Relaxed structures from a DFT study of C on S's site in Sb2S3 (Pnma)

They can include metastable forms and reference structures, such as a clean host or a free molecule. Learned potentials proposed many of the starting structures, and made any amorphous part.

A periodic cell (CS35Sb24, charge +5, net moment 1 μB), relaxed in DD-RSH-CAM with forces of up to 0.13 eV/Å left:
60
Lattice="0 0 -11.2231 0 -11.4668 0 -11.522 0 0" pbc="T T T"
Sb -7.63 -10.281 -11.135
Sb -3.958 -10.294 -11.139
Sb -5.806 -6.933 -10.751
Sb -1.961 -6.928 -10.363
Sb -9.629 -6.915 -10.347
S -9.757 -1.465 -10.223
S -1.793 -1.491 -10.23
S -5.755 -1.4 -10.154
Sb -0.022 -11.061 -10.053
S -5.794 -9.206 -9.604
S -9.607 -9.233 -9.438
S -1.957 -9.225 -9.416
S -7.763 -6.333 -8.823
S -3.804 -6.315 -8.821
Sb -11.51 -2.712 -8.776
Sb -3.899 -2.431 -8.763
S -0.021 -6.219 -8.672
Sb -7.61 -2.422 -8.748
S -0.005 -0.565 -7.462
S -7.723 -0.375 -7.38
S -3.779 -0.391 -7.385
Sb -0.003 -8.3 -7.259
Sb -7.638 -8.292 -7.167
Sb -3.899 -8.281 -7.197
S -5.761 -3.217 -6.839
S -9.59 -3.35 -6.661
S -1.895 -3.361 -6.643
S -5.771 -7.052 -6.074
S -9.576 -7.156 -5.968
S -1.944 -7.168 -5.98
Sb -5.746 -1.038 -5.686
Sb -9.528 -1.144 -5.584
Sb -1.969 -1.142 -5.593
Sb -11.498 -4.435 -4.912
S -0.041 -9.921 -4.811
Sb -7.648 -4.488 -4.801
Sb -3.818 -4.494 -4.806
S -7.783 -9.919 -4.465
S -3.797 -9.915 -4.488
S -7.631 -2.173 -3.978
S -3.872 -2.18 -3.985
S -11.503 -2.242 -3.872
Sb -9.711 -8.616 -3.723
Sb -1.875 -8.605 -3.726
S -9.52 -5.14 -3.192
S -1.95 -5.142 -3.199
Sb -5.775 -8.853 -3.124
S -5.736 -5.1 -3.12
S -10.042 -10.625 -1.758
S -5.778 -10.921 -1.734
S -1.542 -10.606 -1.742
Sb -9.567 -3.197 -1.579
Sb -1.869 -3.19 -1.585
Sb -5.72 -3.171 -1.45
C -0.031 -10.714 -1.092
S -7.706 -8.066 -1.008
S -3.852 -8.079 -1.006
S -11.481 -4.354 -0.439
S -7.647 -4.292 -0.292
S -3.774 -4.28 -0.301

A periodic cell (CS35Sb24, charge +4), relaxed in DD-RSH-CAM with forces of up to 0.12 eV/Å left:
60
Lattice="0 0 -11.2231 0 -11.4668 0 -11.522 0 0" pbc="T T T"
Sb -7.656 -10.197 -11.151
Sb -3.93 -10.226 -11.16
Sb -5.807 -6.872 -10.78
Sb -9.566 -6.791 -10.35
Sb -2.016 -6.818 -10.373
S -9.763 -1.492 -10.21
S -1.772 -1.512 -10.213
Sb -0.022 -11.044 -10.088
S -5.758 -1.377 -10.119
S -5.79 -9.151 -9.639
S -9.544 -9.084 -9.486
S -2.011 -9.09 -9.46
S -7.695 -6.241 -8.8
S -3.862 -6.234 -8.803
Sb -11.509 -2.719 -8.765
S -0.012 -6.178 -8.696
Sb -7.603 -2.415 -8.736
Sb -3.918 -2.426 -8.741
Sb -11.515 -8.285 -7.323
S -11.511 -0.673 -7.31
S -7.743 -0.399 -7.334
S -3.755 -0.412 -7.339
Sb -7.637 -8.246 -7.199
Sb -3.896 -8.24 -7.23
S -5.755 -3.229 -6.827
S -9.557 -3.409 -6.592
S -1.923 -3.415 -6.584
S -9.588 -7.163 -5.998
S -1.926 -7.17 -6.022
S -5.769 -7.057 -6.044
Sb -9.559 -1.175 -5.557
Sb -1.929 -1.176 -5.559
Sb -5.744 -1.073 -5.626
S -0.05 -9.941 -4.868
Sb -11.495 -4.476 -4.912
Sb -7.644 -4.53 -4.767
Sb -3.818 -4.536 -4.773
S -7.784 -9.933 -4.466
S -3.794 -9.91 -4.497
S -11.502 -2.29 -3.851
S -7.59 -2.234 -3.923
S -3.901 -2.24 -3.934
Sb -9.737 -8.682 -3.708
Sb -1.855 -8.634 -3.736
Sb -5.774 -8.85 -3.153
S -9.516 -5.164 -3.162
S -1.952 -5.164 -3.165
S -5.732 -5.167 -3.05
S -10.042 -10.649 -1.801
S -1.54 -10.585 -1.776
S -5.771 -10.889 -1.734
Sb -9.566 -3.199 -1.573
Sb -1.873 -3.193 -1.577
Sb -5.718 -3.184 -1.494
C -0.034 -10.761 -1.103
S -7.701 -8 -1.052
S -3.852 -8.023 -1.04
S -11.482 -4.364 -0.447
S -7.652 -4.263 -0.276
S -3.772 -4.254 -0.282

A periodic cell (CS35Sb24, charge +3, net moment 1 μB), relaxed in DD-RSH-CAM with forces of up to 0.14 eV/Å left:
60
Lattice="0 0 -11.2231 0 -11.4668 0 -11.522 0 0" pbc="T T T"
Sb -5.79 -6.902 -10.789
Sb -9.594 -6.764 -10.374
Sb -1.972 -6.792 -10.382
S -9.687 -1.472 -10.165
S -1.841 -1.478 -10.169
Sb -0.028 -10.836 -10.12
S -5.763 -1.363 -10.136
S -5.787 -9.173 -9.691
S -9.568 -9.102 -9.565
S -1.991 -9.118 -9.546
S -7.715 -6.265 -8.833
S -3.826 -6.268 -8.819
Sb -11.514 -2.635 -8.799
Sb -7.636 -2.421 -8.792
Sb -3.893 -2.426 -8.791
S -0.015 -6.179 -8.707
S -11.514 -0.626 -7.295
S -7.722 -0.428 -7.328
S -3.784 -0.436 -7.328
Sb -3.851 -8.251 -7.2
Sb -11.514 -8.25 -7.198
Sb -7.671 -8.245 -7.192
S -5.746 -3.294 -6.719
S -9.568 -3.408 -6.574
S -1.917 -3.411 -6.572
S -5.765 -7.063 -6.075
S -1.926 -7.156 -5.977
S -9.586 -7.135 -5.98
Sb -9.574 -1.171 -5.557
Sb -1.921 -1.175 -5.553
Sb -5.746 -1.112 -5.623
Sb -11.494 -4.492 -4.876
S -0.036 -9.925 -4.84
Sb -7.65 -4.51 -4.79
Sb -3.808 -4.513 -4.798
S -7.796 -9.921 -4.475
S -3.784 -9.9 -4.503
S -7.612 -2.243 -3.884
S -3.879 -2.244 -3.892
S -11.507 -2.282 -3.845
Sb -9.741 -8.788 -3.519
Sb -1.845 -8.772 -3.523
Sb -5.78 -8.82 -3.192
S -5.731 -5.176 -3.068
S -9.539 -5.145 -3.138
S -1.934 -5.148 -3.138
S -1.557 -10.796 -1.863
S -5.775 -10.88 -1.801
S -10.04 -10.784 -1.848
Sb -9.562 -3.168 -1.574
Sb -1.884 -3.165 -1.577
Sb -5.719 -3.2 -1.521
C -0.044 -10.638 -1.052
S -7.696 -7.989 -1.095
S -3.855 -8.002 -1.101
S -11.483 -4.288 -0.394
S -7.657 -4.264 -0.286
S -3.776 -4.257 -0.281
Sb -7.672 -10.21 -0.016
Sb -3.908 -10.23 -0.046

A periodic cell (CS35Sb24, charge +2), relaxed in DD-RSH-CAM:
60
Lattice="0 0 -11.2231 0 -11.4668 0 -11.522 0 0" pbc="T T T"
Sb -7.309 -10.372 -11.07
Sb -3.476 -10.257 -11.105
Sb -5.722 -6.974 -10.596
Sb -1.962 -6.803 -10.197
S -9.729 -1.376 -10.156
Sb -9.562 -6.91 -10.117
S -5.9 -1.406 -10.149
S -2.062 -1.41 -10.106
S -1.754 -9.123 -9.462
S -5.74 -9.206 -9.446
S -9.622 -9.165 -9.15
Sb -7.827 -2.466 -8.895
Sb -0.098 -2.453 -8.89
Sb -3.954 -2.48 -8.842
S -7.717 -6.257 -8.61
S -3.832 -6.3 -8.635
S -0.013 -6.296 -8.413
Sb -11.445 -8.556 -7.389
S -7.793 -0.516 -7.315
S -3.981 -0.522 -7.309
S -0.09 -0.506 -7.294
Sb -7.583 -8.359 -7.222
Sb -3.866 -8.312 -7.059
S -9.693 -3.407 -6.556
S -2.048 -3.42 -6.59
S -5.875 -3.448 -6.542
S -9.584 -7.348 -5.914
S -5.731 -7.129 -5.932
S -1.996 -7.27 -5.822
Sb -9.726 -1.175 -5.577
Sb -5.888 -1.198 -5.602
Sb -2.05 -1.216 -5.557
Sb -7.778 -4.498 -4.829
Sb -3.954 -4.53 -4.799
Sb -0.12 -4.522 -4.831
S -7.491 -10.036 -4.479
S -3.841 -10.025 -4.482
S -0.056 -10.009 -4.417
S -0.129 -2.28 -3.868
S -7.781 -2.29 -3.812
S -3.945 -2.285 -3.814
Sb -1.98 -8.651 -3.625
Sb -8.886 -8.161 -3.636
Sb -5.677 -8.946 -3.195
C -10.468 -9.595 -3.093
S -5.857 -5.208 -3.075
S -2.002 -5.171 -3.079
S -9.766 -5.141 -3.085
S -9.746 -10.966 -2.194
S -1.766 -10.786 -1.702
S -5.606 -10.912 -1.622
Sb -5.852 -3.245 -1.551
Sb -9.696 -3.199 -1.475
Sb -2.002 -3.22 -1.515
Sb -11.289 -9.586 -0.968
S -3.765 -7.959 -0.822
S -7.729 -8.1 -0.743
S -7.782 -4.317 -0.263
S -3.917 -4.297 -0.253
S -0.073 -4.274 -0.231

A periodic cell (CS35Sb24, charge +1, net moment 1 μB), relaxed in DD-RSH-CAM with forces of up to 0.31 eV/Å left:
60
Lattice="0 0 -11.2231 0 -11.4668 0 -11.522 0 0" pbc="T T T"
Sb -3.958 -10.232 -11.204
C -11.189 -8.868 -10.952
Sb -1.229 -7.33 -10.572
Sb -5.403 -6.822 -10.593
Sb -9.215 -6.59 -10.524
S -5.824 -1.391 -10.168
S -2.025 -1.479 -10.128
S -9.628 -1.42 -10.088
S -9.834 -8.976 -9.91
S -5.755 -9.088 -9.605
S -2.041 -9.264 -9.263
Sb -7.707 -2.497 -8.881
Sb -3.938 -2.53 -8.905
Sb -0.062 -2.536 -8.877
S -11.406 -6.276 -8.758
S -3.734 -6.215 -8.843
S -7.598 -6.202 -8.749
Sb -3.793 -8.251 -7.485
S -0.068 -0.55 -7.357
S -7.703 -0.527 -7.321
S -3.91 -0.548 -7.348
Sb -11.454 -8.251 -7.167
Sb -7.719 -8.157 -7.065
S -9.641 -3.417 -6.603
S -1.979 -3.43 -6.592
S -5.792 -3.413 -6.526
S -1.884 -7.228 -6.034
S -9.643 -7.071 -5.86
S -5.876 -7.115 -5.935
Sb -1.972 -1.169 -5.653
Sb -9.645 -1.184 -5.615
Sb -5.816 -1.158 -5.589
Sb -7.692 -4.522 -4.846
Sb -3.875 -4.527 -4.85
Sb -0.026 -4.511 -4.834
S -0.022 -10.015 -4.685
S -7.755 -9.865 -4.546
S -3.828 -9.924 -4.538
S -7.738 -2.268 -3.86
S -0.045 -2.269 -3.864
S -3.888 -2.308 -3.827
Sb -1.892 -8.811 -3.537
Sb -9.672 -8.859 -3.389
Sb -5.735 -8.772 -3.255
S -9.64 -5.153 -3.094
S -5.805 -5.181 -3.104
S -1.939 -5.174 -3.11
S -9.614 -10.959 -1.922
S -1.935 -10.794 -1.886
S -5.813 -10.862 -1.83
Sb -9.643 -3.173 -1.591
Sb -5.759 -3.183 -1.615
Sb -1.93 -3.202 -1.58
S -7.693 -7.956 -1.131
S -3.83 -8.038 -1.078
Sb -0.059 -10.894 -0.317
S -3.879 -4.256 -0.328
S -0.015 -4.254 -0.301
S -7.728 -4.223 -0.295
Sb -7.716 -10.223 -0.185

A periodic cell (CS35Sb24), relaxed in DD-RSH-CAM:
60
Lattice="0 0 -11.2231 0 -11.4668 0 -11.522 0 0" pbc="T T T"
Sb -7.818 -10.254 -11.147
Sb -0.251 -10.507 -10.849
Sb -5.79 -6.82 -10.369
Sb -2.026 -6.821 -10.261
S -9.59 -1.497 -10.162
S -5.781 -1.466 -10.169
S -1.981 -1.527 -10.111
S -9.665 -9.144 -9.559
S -5.851 -9.153 -9.523
S -1.94 -9.191 -9.494
Sb -7.688 -2.571 -8.905
Sb -3.896 -2.596 -8.905
Sb -0.005 -2.569 -8.867
S -7.635 -6.144 -8.762
S -3.856 -6.337 -8.707
S -0.134 -6.166 -8.709
Sb -7.602 -8.129 -7.39
S -7.671 -0.564 -7.407
S -3.854 -0.582 -7.377
S -11.508 -0.538 -7.405
Sb -0.106 -8.106 -7.235
Sb -3.815 -8.517 -6.714
S -9.588 -3.43 -6.611
S -5.76 -3.438 -6.574
S -1.891 -3.405 -6.616
S -9.583 -7.13 -6
S -5.721 -7.157 -5.93
S -1.953 -7.157 -5.815
Sb -9.559 -1.166 -5.679
Sb -5.714 -1.165 -5.636
Sb -1.911 -1.169 -5.637
Sb -3.821 -4.519 -4.854
Sb -11.513 -4.504 -4.827
Sb -7.642 -4.501 -4.847
S -7.636 -10.048 -4.671
S -3.913 -9.959 -4.571
S -11.431 -9.938 -4.535
S -11.52 -2.251 -3.886
S -7.684 -2.271 -3.869
S -3.818 -2.244 -3.92
Sb -9.44 -8.708 -3.777
Sb -5.725 -8.912 -3.337
S -9.606 -5.145 -3.092
S -5.726 -5.14 -3.125
S -1.906 -5.133 -3.103
Sb -1.197 -8.925 -2.633
S -5.865 -10.901 -1.804
S -9.865 -10.417 -1.714
S -1.935 -11.045 -1.635
Sb -9.574 -3.163 -1.556
Sb -5.735 -3.166 -1.563
Sb -1.888 -3.154 -1.575
C -10.997 -9.125 -1.16
S -7.75 -8.006 -0.982
S -3.888 -8.048 -1.023
S -7.634 -4.267 -0.352
S -3.807 -4.268 -0.328
S -11.509 -4.226 -0.328
Sb -4.031 -10.269 -0.103
Sb -9.989 -7.435 -0.092

A periodic cell (CS35Sb24, charge -2), relaxed in DD-RSH-CAM:
60
Lattice="0 0 -11.2231 0 -11.4668 0 -11.522 0 0" pbc="T T T"
Sb -11.488 -10.314 -11.115
Sb -1.566 -7.199 -11.127
Sb -9.783 -7.165 -10.721
Sb -5.733 -6.829 -10.277
S -9.575 -1.499 -10.119
S -5.775 -1.496 -10.138
S -1.935 -1.496 -10.131
S -1.885 -9.129 -9.625
S -5.72 -9.148 -9.466
S -9.527 -9.231 -9.423
S -0.009 -6.32 -8.921
Sb -7.675 -2.6 -8.888
Sb -3.84 -2.557 -8.862
Sb -0.005 -2.54 -8.855
S -3.818 -6.166 -8.78
S -7.599 -6.215 -8.7
S -7.687 -0.582 -7.369
S -3.855 -0.55 -7.38
S -0.012 -0.532 -7.368
Sb -11.464 -8.14 -7.261
Sb -3.792 -8.079 -7.268
Sb -7.633 -8.178 -7.177
S -9.604 -3.391 -6.587
S -5.739 -3.412 -6.555
S -1.911 -3.409 -6.602
S -9.586 -7.097 -5.974
S -1.86 -7.082 -5.96
S -5.681 -7.158 -5.861
Sb -1.99 -1.151 -5.629
Sb -9.646 -1.139 -5.594
Sb -5.882 -1.087 -5.597
Sb -7.621 -4.523 -4.909
Sb -3.842 -4.517 -4.867
Sb -11.485 -4.53 -4.844
S -7.558 -10.114 -4.707
S -3.827 -10.103 -4.609
S -0.056 -9.944 -4.408
S -11.511 -2.273 -3.877
S -7.691 -2.267 -3.921
S -3.795 -2.286 -3.853
Sb -5.847 -9.068 -3.425
Sb -2.037 -9.018 -3.316
S -9.566 -5.153 -3.12
S -1.873 -5.179 -3.105
S -5.751 -5.133 -3.14
Sb -10.099 -8.684 -2.65
S -5.737 -10.997 -1.765
S -1.889 -10.95 -1.708
S -9.592 -10.917 -1.729
Sb -9.562 -3.201 -1.553
Sb -5.727 -3.162 -1.567
Sb -1.891 -3.191 -1.602
S -7.672 -8.099 -1.056
S -3.819 -8.109 -1.054
C -11.334 -8.325 -0.768
S -3.823 -4.268 -0.363
S -11.463 -4.288 -0.335
S -7.627 -4.288 -0.341
Sb -7.617 -10.307 -0.062
Sb -3.792 -10.307 -0.02

A periodic cell (CS35Sb24, charge -1, net moment 1 μB), relaxed in DD-RSH-CAM with forces of up to 0.12 eV/Å left:
60
Lattice="0 0 -11.2231 0 -11.4668 0 -11.522 0 0" pbc="T T T"
Sb -0.016 -10.279 -11.218
Sb -9.826 -7.081 -10.83
Sb -1.698 -7.084 -10.832
Sb -5.753 -6.794 -10.273
S -5.782 -1.451 -10.154
S -9.611 -1.482 -10.149
S -1.949 -1.479 -10.146
S -9.497 -9.128 -9.491
S -5.766 -9.147 -9.534
S -2.028 -9.132 -9.499
S -0.007 -6.263 -8.896
Sb -0.018 -2.551 -8.878
Sb -7.699 -2.546 -8.913
Sb -3.858 -2.546 -8.908
S -7.603 -6.153 -8.699
S -3.896 -6.162 -8.704
S -7.683 -0.56 -7.367
S -3.858 -0.558 -7.369
S -0.011 -0.556 -7.385
Sb -11.498 -8.167 -7.314
Sb -7.656 -8.113 -7.225
Sb -3.836 -8.123 -7.227
S -9.608 -3.428 -6.611
S -5.758 -3.417 -6.577
S -1.911 -3.428 -6.615
S -9.627 -7.11 -5.986
S -1.872 -7.135 -5.978
S -5.741 -7.183 -5.812
Sb -9.622 -1.172 -5.637
Sb -5.776 -1.163 -5.629
Sb -1.936 -1.176 -5.634
Sb -11.506 -4.535 -4.868
Sb -7.651 -4.543 -4.862
Sb -3.842 -4.544 -4.857
S -0.023 -10.096 -4.625
S -7.781 -9.978 -4.512
S -3.791 -9.989 -4.52
S -7.692 -2.287 -3.894
S -3.828 -2.285 -3.891
S -0.001 -2.287 -3.89
Sb -9.686 -9.011 -3.282
Sb -1.885 -9.001 -3.31
Sb -5.789 -8.946 -3.219
S -9.585 -5.168 -3.12
S -1.914 -5.17 -3.119
S -5.749 -5.141 -3.12
S -5.77 -10.976 -1.775
S -9.696 -10.943 -1.72
S -1.843 -10.931 -1.724
Sb -9.574 -3.196 -1.583
Sb -5.738 -3.154 -1.571
Sb -1.904 -3.195 -1.583
S -7.719 -8.109 -1.14
S -3.824 -8.105 -1.133
C -11.52 -8.176 -0.453
S -11.498 -4.291 -0.348
S -7.64 -4.255 -0.341
S -3.834 -4.256 -0.34
Sb -7.68 -10.266 -0.009
Sb -3.852 -10.264 -0.016

A periodic cell (CS35Sb24, charge +2), relaxed in r2SCAN+rVV10 with forces of up to 0.13 eV/Å left:
60
Lattice="0 0 -11.2231 0 -11.4668 0 -11.522 0 0" pbc="T T T"
Sb -7.313 -10.405 -11.075
Sb -3.466 -10.282 -11.109
Sb -5.731 -6.964 -10.594
Sb -1.96 -6.797 -10.193
S -9.735 -1.359 -10.177
S -5.899 -1.408 -10.159
Sb -9.56 -6.894 -10.116
S -2.061 -1.404 -10.118
S -1.753 -9.139 -9.453
S -5.741 -9.221 -9.433
S -9.632 -9.178 -9.147
Sb -7.836 -2.484 -8.906
Sb -0.093 -2.466 -8.897
Sb -3.945 -2.506 -8.844
S -3.833 -6.265 -8.622
S -7.723 -6.216 -8.592
S -0.014 -6.277 -8.405
Sb -11.453 -8.573 -7.392
S -7.792 -0.499 -7.334
S -3.977 -0.505 -7.331
S -0.093 -0.483 -7.309
Sb -7.591 -8.361 -7.228
Sb -3.865 -8.319 -7.064
S -5.876 -3.456 -6.552
S -9.694 -3.416 -6.568
S -2.043 -3.429 -6.604
S -9.6 -7.327 -5.907
S -5.736 -7.119 -5.925
S -2.007 -7.23 -5.819
Sb -9.727 -1.165 -5.583
Sb -5.884 -1.184 -5.605
Sb -2.048 -1.21 -5.556
Sb -7.781 -4.51 -4.827
Sb -3.951 -4.537 -4.795
Sb -0.118 -4.526 -4.824
S -7.496 -10.043 -4.503
S -3.818 -10.025 -4.497
S -0.056 -10.02 -4.429
S -0.124 -2.265 -3.856
S -7.782 -2.282 -3.801
S -3.945 -2.269 -3.798
Sb -1.969 -8.614 -3.628
Sb -8.886 -8.149 -3.63
Sb -5.673 -8.944 -3.207
C -10.465 -9.608 -3.092
S -9.772 -5.157 -3.063
S -5.857 -5.224 -3.054
S -2.001 -5.18 -3.056
S -9.724 -10.998 -2.194
S -1.765 -10.834 -1.713
S -5.61 -10.945 -1.647
Sb -9.702 -3.177 -1.463
Sb -5.852 -3.225 -1.542
Sb -1.997 -3.191 -1.506
Sb -11.289 -9.619 -0.96
S -3.774 -7.959 -0.829
S -7.725 -8.105 -0.746
S -7.785 -4.317 -0.251
S -3.91 -4.299 -0.24
S -0.073 -4.28 -0.209
